Computed values

1. CsFeI3 in P63/mmc, spins alternating (0001) planes: DFT-HSE06 lattice parameter along the a axis 8.300 angstrom, lattice parameter c 6.903 angstrom, crystal density 4.593 g/cm3, avg. NN distance r_NN 3.119 angstrom
2. Bi2O2Se in I4/mmm, -0.75% uniaxial strain along [100]: DFT-r2SCAN average volume per atom 19 Å3/atom [observed: unstrained Bi2O2Se (I4/mmm): volume = 18.49 Å³/atom (diffraction)]
3. CuRh8 in #139, +3% shear strain between [001] and [100]: DFT-r2SCAN avg. NN distance r_NN 2.648 angstrom, shortest bond length from Cu to its first coordination sphere 2.657 angstrom, distance from Cu to its farthest first-shell neighbor 2.724 angstrom
4. Ru3Ti2Zr2N7 in #160: DFT-PBEsol average volume per atom 10 Å3/atom
5. InCuAg in #139: DFT-PBEsol E_f 0.1 eV/atom
6. ZnPt2Si2 in #164, at 8 GPa: HSEsol computed E_gap 0.0 eV
7. Al3Cu2Gd in #191: PET-OMat-S (machine-learned potential) single-crystal elastic constant C44 73.29 GPa, ν_H 0.220, longitudinal sound speed in the polycrystalline material 5.457 km s⁻¹, shear sound speed (polycrystalline) 3.269 km s⁻¹, elastic Debye temperature θ_D 419.4 K
8. BaAl2Ga2O7 in P63/m: DFT-r2SCAN hole eff. mass (directional harmonic avg.) 2.276 mₑ
9. PtSn2TaS8 in #10: TPSS (remark: doubtful: it includes the strain energy of another functional's geometry) E_f -0.5 eV/atom
10. ZnRu4Ni2Hf in #38, -1.5% biaxial strain in the (001) plane: r²SCAN+rVV10 mean density of states in a window of roughly ±0.2 eV centred on E_F 0.865 states/eV per atom, E_strain 6.558 meV per atom, mean in-plane stress σ_∥ (positive = tensile) -5.247 GPa
11. Ni7Zr in #187, on the lattice of NbNi7: DFT-r2SCAN bulk modulus 231 GPa
12. AgBa2LiAs2 in #187: DFT-PBEsol crystal density 5.635 g/cm3, avg. NN distance r_NN 2.904 angstrom, lattice parameter along the a axis 4.575 angstrom, lattice parameter c 8.770 angstrom, mean bond length between the Ag site and its 3 nearest neighbours 2.641 angstrom
13. ordered Hg0.75Zn0.25Se in #38, +1.5% biaxial strain in the (100) plane: Stillinger-Weber (force field) average volume per atom 27 Å3/atom
14. Co2Ru2NbZr in #44: DFT-HSE06 mean density of states in a window of roughly ±0.2 eV centred on E_F 0.835 states/eV per atom
15. Co3Mn2Si in #194: PET-OMat-S (machine-learned potential) G_Hill 55.19 GPa, Hill-averaged Young's modulus 144.7 GPa, single-crystal elastic constant C11 212.0 GPa, single-crystal elastic constant C12 121.0 GPa, single-crystal elastic constant C13 73.19 GPa, single-crystal elastic constant C33 199.1 GPa
16. GaIn5P5As in #25: SevenNet-l3i5 (machine-learned potential) E_f -0.2 eV/atom
17. FeCuCaGe2 in #119, -1.2% biaxial strain in the (001) plane: PBEsol+DMFT (remark: not the ground state) highest long-lived on-site d-electron moment in the paramagnetic (PM) phase 1.368 μ_B, max. instantaneous d moment 2.096 μ_B, quasiparticle mass renormalisation 2.648
18. SnIn2MnO6 in #146, +3% biaxial strain in the (10-10) plane, other dimensions held: DFT-PBEsol net magnetization 0.5 Bohr magnetons per atom
19. ZrYNO2 in #24, at 4 GPa: DFT-r2SCAN hole eff. mass (directional harmonic avg.) 1.063 mₑ
20. CsRb3Cu2Sn2 in Pm, +0.5% biaxial strain in the (010) plane: DFT-r2SCAN average volume per atom 40 Å3/atom
21. ordered Hf0.5Ti0.5MoSi2 in #25, at 4.5 GPa: DFT-PBEsol computed E_gap 0.0 eV
22. In3As2Sb in #164: AM05 mean density of states in a window of roughly ±0.2 eV centred on E_F 0.479 states/eV per atom
23. ZnO in P3m1, +3.6% biaxial strain in the (0001) plane, other dimensions held: DFT-r2SCAN hole eff. mass (directional harmonic avg.) 0.516 mₑ, median optical transition energy 7.130 eV, E_strain 30.77 meV per atom, mean in-plane stress σ_∥ (positive = tensile) 10.65 GPa [observed: unstrained ZnO (P63mc): hole mass = 0.59 m_e (overall value)]
24. NiGd2CaO5 in #71: DFT-PBEsol computed E_gap 0.0 eV
25. Ga2TeSe2 in P1, +2.4% biaxial strain in the (001) plane, other dimensions held: DFT-PBEsol hole eff. mass (directional harmonic avg.) 0.286 mₑ, E_strain 5.990 meV per atom, mean in-plane stress σ_∥ (positive = tensile) 1.531 GPa
26. NiCo2Fe3 in #164: DFT-r2SCAN net magnetization 2.2 Bohr magnetons per atom
27. Co12Ti3Ta in #71, at 4.5 GPa: EAM (force field) (remark: doubtful: it relaxed to a cell whose proportions differ from the given one's by over 8%) average volume per atom 12 Å3/atom
28. MoTi4GeSi2 in #44, -1.2% biaxial strain in the (001) plane: DFT-r2SCAN lattice parameter along the a axis 3.636 angstrom, b-axis lattice constant 4.209 angstrom, lattice parameter c 15.57 angstrom, crystal density 5.801 g/cm3, avg. NN distance r_NN 2.657 angstrom, shortest bond length from Si to its first coordination sphere 2.658 angstrom
29. Zn4S3Se in Amm2: LMBJ computed E_g (direct) 1.418 eV
30. MoSrCO2 in #123: SOGGA (remark: doubtful) mean density of states in a window of roughly ±0.2 eV centred on E_F 0.463 states/eV per atom
31. WSr3O6 in #12, +1% biaxial strain in the (010) plane: DFT-r2SCAN computed E_gap 3.3 eV
32. brannerite-type V2ZnO6 in #12, +1.5% biaxial strain in the (010) plane: DFT-r2SCAN distance from O to its farthest first-shell neighbor 1.837 angstrom, out-of-plane strain ε_⊥ for the (010) orientation -1.114 %